* V3GaO8 (space group Cm): vdW-DF highest spin moment of any atom 0.894 μB
* Ruddlesden-Popper Ba2ZrO4, carbon-for-oxygen substitution (next to 2 Zr), substitution level 1/20: MGGAC (remark: doubtful: differences from other cells or methods may come from unequal k-meshes, smearings or other settings) highest spin moment of any atom 0.726 μB
* Ba3LaRu2O9 (space group P63/mmc): DFT-r2SCAN (remark: doubtful: the run may have ended in a false, metastable or unconverged electronic or spin state) highest spin moment of any atom 0.887 μB [measured: ordered moment 1.4 μB (6-layer polytype, for Ru, 1.6 K, neutron powder diffraction)]
* Cd2CuP2O8 (space group P-1), (001) surface, 6.5 Å film: DFT-HSE06 highest spin moment of any atom 0.765 μB
* H4CrO2Cl2 (space group C2/m): DFT-PBEsol (remark: not the ground state) highest spin moment of any atom 3.187 μB
* β-Sr2SiO4, iridium-for-silicon substitution, substitution level 1/4: DFT-PBEsol (remark: doubtful: the result may have an error that comes from the set-up or the analysis) highest spin moment of any atom 1.226 μB
* GdTaO4 (010) (space group P2/c), 10.9 Å thick: DFT-HSE06 highest spin moment of any atom 6.931 μB
* BaPdI4O12 (space group P1), fluorine-for-oxygen substitution (site 4 of 12), 8.33% F doping: DFT-r2SCAN (remark: doubtful: the result may have an error that comes from the set-up or the analysis) highest spin moment of any atom 0.157 μB
* Li2BaMnV2O8 (space group P-3): r²SCAN+rVV10 highest spin moment of any atom 4.287 μB
* Ag2Cu3F8 (110) (space group C2/m), 15.3 Å thick: PBEsol+U highest spin moment of any atom 0.759 μB
* RbVBr3, slab model of the (10-10) surface, t ≈ 13 Å, outermost Rb atoms replaced with Cs: DFT-HSE06 highest spin moment of any atom 2.661 μB
* Ca4Mg3CoS8 (space group Fmm2): DFT-PBEsol highest spin moment of any atom 0.854 μB
* RbLiRhF6 (space group P312), (11-20) surface, 7.9 Å film: DFT-HSE06 highest spin moment of any atom 0.580 μB
* NiTeO2 (space group R-3m): HISS highest spin moment of any atom 1.756 μB
* Y2MnS4 (space group Cmc21): DFT-r2SCAN (remark: not the ground state) highest spin moment of any atom 4.472 μB
* MoO2 (space group Fm-3m), phosphorus-for-oxygen substitution, substitution level 1/32: HSEsol (remark: doubtful: the result may have an error that comes from the set-up or the analysis) highest spin moment of any atom 1.393 μB
* AgCN4H4 (space group P-1), neutral N-on-Ag antisite, 40-atom cell: MVS (remark: doubtful: differences from other cells or methods may come from unequal k-meshes, smearings or other settings) highest spin moment of any atom 0.992 μB
* KVCl6 (space group F-43m), neutral potassium vacancy, simulation box of 32 atoms: DFT-PBEsol highest spin moment of any atom 0.047 μB
* FrCrSe2 (space group R3m): mBJ highest spin moment of any atom 2.900 μB
* La2NiPtO6 (010) (space group P21/c), 8.5 Å thick: r²SCAN+rVV10 highest spin moment of any atom 1.620 μB
* CaPS3 (space group P21/c), antimony-for-sulfur substitution (site 2 of 3), substitution level 1/24: MS2 (remark: doubtful: differences from other cells or methods may come from unequal k-meshes, smearings or other settings) highest spin moment of any atom 0.289 μB
* orthorhombic MgSiN2 (space group Pna21), Y substituting for Mg, 1 in 8: DFT-HSE06 (remark: doubtful: differences from other cells or methods may come from unequal k-meshes, smearings or other settings) highest spin moment of any atom 0.246 μB
* V2MoWO10 (space group P-4): DFT-PBEsol (remark: doubtful) highest spin moment of any atom 0.582 μB
* Tl2ReCl2Br4 (001) (space group C2/m), 5.9 Å thick: DFT-PBEsol (remark: not the ground state) highest spin moment of any atom 1.864 μB